C2H8N2 (P21/c): calculated and measured properties

Volume: experiment: 7.04 Å³/atom (296 K, diffraction); 7.22 Å³/atom (296 K, diffraction) | calculated: r²SCAN+D3(BJ) 6.778 Å³/atom; r²SCAN+D4 6.86 Å³/atom; r²SCAN+rVV10 6.86 Å³/atom; HSE06+D3 7.033 Å³/atom; PET-OMAD-S+D3(BJ) (machine-learned potential) 6.534 Å³/atom; rVV10 6.945 Å³/atom